formula, symmetry, case, expt., method, result
Bi2OS2, #36, -, "Bi2OS2 (P4/nmm): optical gap 0.99 eV (from a Tauc plot that assumes a direct transition, at an unstated temperature, by diffuse reflectance, on a powder)", r2SCAN+SOC, calculated maximum gap around the Fermi energy 1.000 eV; calculated ε(lowest unoccupied) − ε(highest occupied) 1.000 eV
InBr3 (indium(III) bromide), #12, "nanosheet, 3 monolayers", -, r2SCAN+D3(BJ), cleavage energy 0.18 J/m²